Calculated properties

We ran DFT (PBE) on LiNbS₃ (R3c, rhombohedral) and found that its ΔE_f is -0.95 eV per atom.
Measurements on TiCu (P4/nmm) find a formation enthalpy of -22.2 kJ/mol (powder, calorimetry). We ran DFT (PBEsol) on B11 TiCu and found that its ΔE_f is -0.15 eV per atom.
When BaPbTi2O6 (Pmm2) is calculated with MACE-MPA-0 (machine-learned potential), the ΔE_f is -2.85 eV per atom.
When Ga₄PSb₃ (Amm2, orthorhombic) is calculated with DFT (PBEsol), the ΔE_f is -0.13 eV per atom.
When BaAg₂O₂ (I4₁/amd, tetragonal) is calculated with DFT (PBEsol), the ΔE_f is -1.14 eV per atom.
When PrHg₂ (P6/mmm, hexagonal) is calculated with PET-OMat-S (machine-learned potential) (remark: not the ground state; doubtful: it relaxed to a cell whose proportions differ from the given one's by over 8%), the ΔE_f is -0.45 eV per atom.
We ran DFT (PBE) on TlBiF₄ (P4̄2₁m, tetragonal) and found that its ΔE_f is -2.22 eV per atom.
When CsKO (F4̄3m, cubic) is calculated with MACE-MPA-0 (machine-learned potential), the ΔE_f is -0.99 eV per atom.
When PtNiGeSi (Pmn2₁, orthorhombic) is calculated with DFT (PBEsol), the ΔE_f is -0.54 eV per atom.
When Pb₂SSe (R3̄m, rhombohedral) is calculated with SevenNet-l3i5 (machine-learned potential), the ΔE_f is -0.55 eV per atom.
We ran DFT (PBEsol) on Cs₄Ba₅Na₃ (Amm2, orthorhombic) and found that its ΔE_f is 0.10 eV per atom.
When BaAgAs (P6₃/mmc, hexagonal) is calculated with DFT (PBEsol), the ΔE_f is -0.81 eV per atom.
We ran DFT (PBE) on BaPbZr₂O₆ (P4/mmm, tetragonal) (remark: doubtful: it includes the strain energy of another functional's geometry) and found that its ΔE_f is -2.97 eV per atom.
We ran r2SCAN+D3(BJ) on an atomically thin sheet of In₃GaSe₃S (Cm, monoclinic) (1 monolayer) and found that its ΔE_f is -0.61 eV per atom.
When In₃AlSb₂P₂ (Pmm2, orthorhombic) is calculated with WC (remark: doubtful: it includes the strain energy of another functional's geometry), the ΔE_f is -0.14 eV per atom.
We ran DFT (PBE) on NaLiNb2O6 (R3) (remark: doubtful: it includes the strain energy of another functional's geometry) and found that its ΔE_f is -2.53 eV per atom.
We ran DFT (PBEsol) on Zr₃CN₂ (P3̄m1, trigonal) and found that its ΔE_f is -1.65 eV per atom.
We ran PW91 on Hf₂TiN₂ (P2/m, monoclinic) (remark: doubtful: it includes the strain energy of another functional's geometry) and found that its ΔE_f is -1.49 eV per atom.
When Ge₂SSe (P2₁/m, monoclinic) is calculated with DFT-LDA (remark: doubtful: it includes the strain energy of another functional's geometry), the ΔE_f is -0.32 eV per atom.
When C15 LaRu2 (Fd-3m) is calculated with DFT (PBE), the ΔE_f is -0.09 eV per atom.
We ran DFT (PBEsol) on KNaTaNbO₆ (Pmmm, orthorhombic) and found that its ΔE_f is -2.67 eV per atom.
We ran DFT (PBEsol) on IrRu3Se8 (R-3) and found that its ΔE_f is -0.45 eV per atom.
We ran DFT (PBEsol) on Hf2N2Se (P-3m1) and found that its ΔE_f is -1.80 eV per atom.
When PbAs₂O₆ (P3̄1m, trigonal) is calculated with DFT (PBE), the ΔE_f is -1.28 eV per atom.
When Mo2V2Se3Te5 (Pm) is calculated with PET-OMat-S (machine-learned potential) (remark: doubtful: it includes the strain energy of another functional's geometry), the ΔE_f is -0.36 eV per atom.
When ScInAl₂N₄ (Imma, orthorhombic) is calculated with MACE-MPA-0 (machine-learned potential), the ΔE_f is -0.96 eV per atom.
We ran DFT (PBEsol) on GaVC₂ (P3m1, trigonal) (remark: doubtful) and found that its ΔE_f is 0.44 eV per atom.
When CdCO3 (MgCO3 type) is measured, the formation enthalpy is -179.7 kcal/mol (298 K). We ran DFT (PBE) on cadmium carbonate (Pnma, orthorhombic) and found that its ΔE_f is -1.35 eV per atom.
We ran SCAN on Hf₂SnSiO₈ (I4̄m2, tetragonal) (remark: doubtful: it includes the strain energy of another functional's geometry) and found that its ΔE_f is -3.03 eV per atom.
When GaSc₃B₂N₆ (Cm, monoclinic) is calculated with PET-OMAD-S+D3(BJ) (machine-learned potential), the ΔE_f is -1.20 eV per atom.
When NbSiC2 (R3m) is calculated with PET-MAD-S 1.6 (machine-learned potential), the ΔE_f is -0.02 eV per atom.
We ran DFT (PBEsol) on Ba₄HfTiZr₂O₁₂ (I4/mmm, tetragonal) and found that its ΔE_f is -3.40 eV per atom.